Task: estimate the LDA result for Ge2PtSe3S3 (Cm).
Answer: me* 0.42 m0

Task: estimate the r2SCAN result for monoclinic aluminum orthotantalate (AlTaO4) (C2/m).
Answer: V/N 11.7 Å³/atom
In experiments on it, the volume is 11.73 Å³/atom (diffraction).

Q: What does r2SCAN give for tetragonal GaAl3P2Sb2 (P-4m2) (remark: without LO-TO splitting)?
A: The ω_max(Γ) is 405 cm-1.

Q: What does HSE06+D3(BJ) give for rhombohedral Bi2Te3 (R-3m)?
A: The calculated min. direct gap is 0.851 eV.
When Bi2Te3 (R-3m) is measured, the smallest direct gap is 0.18 eV.

Task: estimate the LDA result for tetragonal In2GaP2As (I-4m2) (+1.5% (001) biaxial strain).
Answer: V/N 24.5 Å³/atom

Task: estimate the optB88-vdW result for hexagonal YZrCu2Sn2 (P-6m2).
Answer: near-Fermi-level density of states (DOS, window half-width ≈ 0.2 eV) 0.387 states/eV per atom

Task: estimate the LDA result for cubic YAuAgMg (F-43m).
Answer: near-Fermi-level density of states (DOS, window half-width ≈ 0.2 eV) 0.654 states/eV per atom and average Fermi velocity 5.813 10⁵ m/s

Task: estimate the LDA result for rhombohedral Mn4STe3 (R3m) (at the lattice parameters of Zn4STe3).
Answer: net magnetization 2.28 μ_B/atom

Q: What does PBEsol give for hexagonal ZrCu2Sn (P63/mmc)?
A: The ρ(300 K) is 31.3 μΩ cm.

Q: What does PBEsol give for orthorhombic Sr2GaGe (Amm2) (remark: doubtful)?
A: The ρ(300 K) is 81.2 μΩ cm.

Task: estimate the r2SCAN+D4 result for isokite (CaMgPO4F) (shear strain of +2.25% between the [100] and [010] directions).
Answer: calculated min. direct gap 6.607 eV

Task: estimate the SevenNet-0 (machine-learned potential) result for trigonal Th2NSbO (P3m1).
Answer: isotropic shear modulus μ (Hill approximation) 38.28 GPa, E_Hill 102.5 GPa, C11 145.9 GPa, C12 82.26 GPa, C13 82.21 GPa and C33 171.5 GPa

Task: estimate the optPBE-vdW result for orthorhombic LaYRu2Co2B4 (C222).
Answer: E_form -0.50 eV atom⁻¹

Q: What does PBEsol give for trigonal SnSi7 (P3m1) (+2.4% (0001) biaxial strain)?
A: The near-Fermi-level density of states (DOS, window half-width ≈ 0.2 eV) is 0.094 states/eV per atom, the energy relative to the unstrained structure is 14.13 meV atom⁻¹ and the mean in-plane normal stress in the tension-positive convention is 4.205 GPa.

Q: What does HSE06 give for tetragonal In2SeBr4 (I4/mmm)?
A: The ρ_calc is 4.101 g/cm³, the mean NN distance is 2.846 angstrom, the lattice parameter a is 7.630 angstrom, the c is 8.739 angstrom and the Br-site bond distance averaged over the first neighbor shell is 2.595 angstrom.

Task: estimate the PBEsol result for triclinic Lu4Se5S (P-1).
Answer: directional harmonic mean hole mass ⟨1/mh*⟩⁻¹ 0.329 m0, isotropic shear modulus μ (Hill approximation) 34.33 GPa, E_Hill 84.32 GPa, Poisson's ratio (Voigt–Reuss–Hill average) 0.228 and longitudinal wave velocity of the polycrystalline aggregate 3.628 km/s